First-principles data

r2SCAN predicts that ZrNbGa (#139) has an average DOS within approximately ±0.2 eV of the Fermi level of 0.803 states/eV per atom.
PET-MAD-S 1.6 (machine-learned potential) gives RuBiPb (#43) an E_form of 0.19 eV atom⁻¹.
PBEsol predicts that the (010) surface of Li2CaBr4 (C2/m) (8.5 Å film) has an ionisation energy of 6.68 eV.
HISS predicts that the MgCd₂ZnSe₄(112̄0) surface (#156) (film 6.3 angstroms in thickness) has a computed smallest direct gap of 3.319 eV.
HSE06+D3(BJ) gives Ga replacing Hf in HfS₃ (#11) (1 out of 8) a computed largest energy gap near the Fermi level of 0.816 eV, a computed energy gap between occupied and unoccupied states of 0.693 eV, a net magnetic moment of the simulation cell (spin only) of 1 μ_B and a largest local magnetic moment (spin contribution) of 0.161 μ_B. Experimentally, undoped HfS3 (monoclinic P2_1/m, P21/m) has a band gap of 2.45 eV (single crystal, UV-VIS absorption).
PBEsol gives Cs₂InCrI₂Cl₄ (#139) a total magnetic moment per atom of 0.30 μB per atom.
HSE06 gives a neutral Al-on-Sn antisite defect in Pt₉AlSn₂ (#123) (24-atom supercell) an average DOS within approximately ±0.4 eV of the Fermi level of 0.395 states/eV per atom.
HSE06 gives FeSn2 (I4/mcm) (remark: not the ground state) an average DOS within approximately ±0.4 eV of the Fermi level of 0.356 states/eV per atom, a near-EF spin polarization of -0.74 % and a largest local magnetic moment (spin contribution) of 2.954 μ_B. Experimentally, it has an ordered moment of 1.64 μB (C16 (CuAl2 type), for Fe, 5 K).